DFT results

Task: estimate the AM05 result for rhombohedral InScO₃ (R3c).
Answer: calculated widest gap near the Fermi level 2.692 eV and calculated gap between filled and empty levels 2.692 eV

Task: estimate the HSE06@PBE result for a neutral Ga-site vacancy (VGa) (site 1 of 3) in monoclinic InGa₃AlN₅ (Cm) (30-atom cell) (remark: doubtful).
Answer: calculated widest gap near the Fermi level 0.718 eV

Task: estimate the vdW-DF-cx result for tetragonal YSc₂InN₄ (I4̄m2).
Answer: calculated widest gap near the Fermi level 0.688 eV and calculated gap between filled and empty levels 0.688 eV

Task: estimate the HSE06@PBE result for neutral Ga on the Al site (GaAl) (site 3 of 4) in trigonal GaAl₂As₃ (P3m1) (36-atom cell).
Answer: calculated widest gap near the Fermi level 1.615 eV and calculated gap between filled and empty levels 1.615 eV

Task: estimate the HSE06@PBE result for monoclinic palladium selenate (PdSeO₄) (C2/c).
Answer: calculated widest gap near the Fermi level 3.127 eV and calculated gap between filled and empty levels 3.127 eV

Q: What does vdW-DF-C09 give for Al substituting for Si (AlSi) (site 4 of 4) in trigonal TiSiC₂ (P3m1) (1 in 12)?
A: The calculated widest gap near the Fermi level is 0.379 eV and the calculated gap between filled and empty levels is 0.000 eV.

Q: What does PBE give for Si substituting for B in AlBAs2 (R3m) (1 in 7)?
A: The calculated widest gap near the Fermi level is 0.289 eV and the calculated gap between filled and empty levels is 0.000 eV.

Q: What does PBEsol0 give for Cu substituting for Zn (CuZn) (site 7 of 7) in monoclinic ordered Mg₀.₁₂₅Zn₀.₈₇₅O (Pm) (14.3% Cu) (remark: doubtful: the moment doesn't fit the electron count, so bands are partly filled on this k-mesh)?
A: The calculated widest gap near the Fermi level is 1.248 eV, the calculated gap between filled and empty levels is 0.000 eV, the net spin moment of the cell is 0.500 μB and the largest spin moment on one atom is 0.284 μB.

Task: estimate the r²SCAN result for O substituting for N in a sheet of BN (1 in 16) (remark: doubtful).
Answer: calculated widest gap near the Fermi level 4.857 eV

Q: What does PBE+U give for a neutral Cu interstitial in Ba2HfO4 (I4/mmm) (35-atom cell) (remark: doubtful: the moment doesn't fit the electron count, so bands are partly filled on this k-mesh)?
A: The calculated widest gap near the Fermi level is 3.045 eV and the calculated gap between filled and empty levels is 0.000 eV.

When MgZn2O3 (alloy, P63mc) is measured, the band gap is 3.99 eV (film, optical transmission).
Q: What does HSE06@PBE give for a neutral native O interstitial (Oᵢ) in trigonal MgZn₂O₃ (P3m1) (36-atom cell)?
A: The calculated widest gap near the Fermi level is 3.079 eV and the calculated gap between filled and empty levels is 3.079 eV.

Task: estimate the PBEsol result for a neutral W-site vacancy (VW) in tetragonal ordered W₀.₅Mo₀.₅O₃ (P4mm) (32-atom cell) (remark: doubtful: the cell's symmetry or starting geometry may have kept it from a lower structure).
Answer: calculated widest gap near the Fermi level 1.022 eV and calculated gap between filled and empty levels 0.000 eV

Task: estimate the PBE result for a neutral N vacancy (site 6 of 6) in GaAl3B2N6 (Cm) (36-atom cell).
Answer: calculated widest gap near the Fermi level 2.394 eV and calculated gap between filled and empty levels 0.000 eV

Task: estimate the PBE+D3(BJ) result for hexagonal HgZn₂S₃ (P6₃mc).
Answer: calculated widest gap near the Fermi level 0.648 eV and calculated gap between filled and empty levels 0.648 eV

Q: What does PBEsol give for a neutral Te-site vacancy (VTe) in trigonal Ge₃SSeTe (P3m1) (24-atom cell)?
A: The calculated widest gap near the Fermi level is 0.330 eV and the calculated gap between filled and empty levels is 0.330 eV.

Q: What does PBEsol give for tetragonal ordered Sc₀.₇₅In₀.₂₅N (P4/mmm)?
A: The calculated widest gap near the Fermi level is 0.244 eV and the calculated gap between filled and empty levels is 0.244 eV.

Experiment gives undoped AlN (zinc blende, F-43m) a band gap of 5.34 eV (indirect).
Task: estimate the LDA result for P substituting for N (PN) in 3C-aluminum nitride (1 in 27).
Answer: calculated widest gap near the Fermi level 2.176 eV and calculated gap between filled and empty levels 2.176 eV

Q: What does LAK give for tetragonal Hf₂SnSiO₈ (I4̄m2)?
A: The calculated widest gap near the Fermi level is 4.370 eV and the calculated gap between filled and empty levels is 4.370 eV.

In the lab, Hf0.5Ti0.5O2 (orthorhombic, Pbcn) shows an optical gap of 3.42 eV (film, annealed, indirect allowed transition, XPS Hf:Ti 0.38:0.62, optical absorption).
Q: What does WC give for neutral Hf on the Ti site (HfTi) in monoclinic ordered Hf₀.₅Ti₀.₅O₂ (C2/m) (36-atom cell)?
A: The calculated widest gap near the Fermi level is 2.841 eV and the calculated gap between filled and empty levels is 2.841 eV.

When Se (P3221) is measured, the band gap is 1.8 eV (hexagonal selenium, quoted experimental value).
Task: estimate the PBE+D3(BJ) result for trigonal selenium (P3₂21).
Answer: calculated widest gap near the Fermi level 0.458 eV and calculated gap between filled and empty levels 0.458 eV

Task: estimate the r²SCAN result for monoclinic GaAl₃PSb₂As (Pm).
Answer: calculated widest gap near the Fermi level 1.081 eV and calculated gap between filled and empty levels 1.081 eV

Experimentally, undoped TlInS2 (C2/c) has a band gap of 2.2 eV (indirect).
Task: estimate the rev-vdW-DF2 result for a neutral In-on-Tl antisite in TlInS2-II (R-3m) (28-atom cell).
Answer: calculated widest gap near the Fermi level 0.353 eV and calculated gap between filled and empty levels 0.353 eV

Experiment gives SiO2 (P3221) an optical gap of 8.5 eV (the onset of absorption, not the exciton's peak, at 80 K, by optical absorption, on a single crystal).
Q: What does HSE06@PBE give for orthorhombic silica (SiO₂) (Pna2₁)?
A: The calculated widest gap near the Fermi level is 7.431 eV and the calculated gap between filled and empty levels is 7.431 eV.

Task: estimate the HSE06 result for neutral La on the Y site (LaY) in rhombohedral lanthanum yttrium oxide (LaYO₃) (R32) (40-atom cell).
Answer: calculated widest gap near the Fermi level 5.381 eV and calculated gap between filled and empty levels 5.381 eV